Computed values

crystal & symmetry & system & theory & result & observed \\
\hline
wurtzite GaN & P63mc & - & r²SCAN & lattice constant a 3.189 Å; lattice constant c 5.194 Å; density 6.080 g/cm³; mean distance to the nearest neighbour 1.949 Å; mean distance from Ga to its 4 nearest neighbours 1.951 Å & a = 3.189, c = 5.185 Å (300 K), density 6.1 g/cm³ (wurtzite, 300 K) \\
open-framework Si (Si24) & - & ε_[010] = -1.6%, uniaxial & HSE06 & lattice constant a 3.840 Å; lattice constant b 10.52 Å; lattice constant c 12.74 Å; density 2.175 g/cm³; mean distance to the nearest neighbour 2.323 Å; shortest distance from Si to its first shell of neighbours 2.311 Å & Si (Cmcm): a = 3.815, b = 10.684, c = 12.628 Å (single crystal, 100 K, single-crystal X-ray diffraction, on the paper's own axes); unstrained Si (Si24, Cmcm): density 2.163 g/cm³ \\